Simulation summary

r2SCAN+D4 run on Cu3Si2Te2O13 in P2/m (remark: the magnetic order is undecided) finished: site magnetic moment (max.) = 0.69 Bohr magnetons, magnetization = 0.00 T, magnetic energy difference ΔE = E_other − EFM (lowest-energy other order) = -10 meV per magnetic atom
r²SCAN run on CsFeO2 in P41212 finished: site magnetic moment (max.) = 3.48 Bohr magnetons, magnetization = 0.00 T, magnetic energy difference ΔE = E_other − EFM (lowest-energy other order) = -501 meV per magnetic atom [measured: CsFeO2 (Pbca): ordered moment 3.9 μB (for Fe, neutron powder diffraction)]